Computed values

When triclinic MgHgSn2AsP3 in No. 1 is calculated with PBEsol, the bulk modulus is 60 GPa.

We ran r2SCAN on chalcopyrite CuInS2 in No. 122 and found that its bulk modulus is 73 GPa. In experiments on CuInS2 (I-42d), the bulk modulus is 75 GPa.

We ran PET-OMat-S+D3(BJ) (machine-learned potential) on triclinic Cu2TeI2Br4 in No. 2 and found that its bulk modulus is 18 GPa.

When MgZrTa in Cmme is calculated with PBEsol, the bulk modulus is 87 GPa.

When tetragonal intermetallic AgCuAl2 in No. 119 is calculated with PET-OMat-S (machine-learned potential), the bulk modulus is 88 GPa.

We ran PET-OMAD-S (machine-learned potential) on CuAu2Ag6Sn3 in C2/m and found that its bulk modulus is 100 GPa.

When rhombohedral Cd5SSe4 in No. 160 is calculated with PBEsol, the bulk modulus is 54 GPa.

When triclinic ZnCdHgO3 (zinc cadmium mercury oxide) in No. 1 is calculated with r2SCAN, the bulk modulus is 113 GPa.

We ran HSE06 on IrAgCuAl in F-43m and found that its bulk modulus is 173 GPa.

When orthorhombic TiCoSi (titanium cobalt silicide) in No. 62 is calculated with PET-OMAD-S (machine-learned potential), the bulk modulus is 178 GPa.

We ran PET-MAD-S 1.6 (machine-learned potential) on cubic Fr2KYBr6 (francium potassium yttrium bromide) in No. 225 and found that its bulk modulus is 14 GPa.

When orthorhombic Hf2CrN (hafnium chromium nitride) in No. 71 is calculated with PBEsol, the bulk modulus is 180 GPa.

When rhombohedral InAl4P3Sb2 in No. 160 is calculated with PET-OMAD-S (machine-learned potential), the bulk modulus is 64 GPa.

When cubic Ta3Te (tantalum telluride) in No. 223 is calculated with PBEsol, the bulk modulus is 196 GPa.

We ran SevenNet-l3i5 (machine-learned potential) on hexagonal K4Na2AsSb in No. 187 and found that its bulk modulus is 15 GPa.

We ran PBEsol on monoclinic Rb2KPdCl5F in No. 8 and found that its bulk modulus is 21 GPa.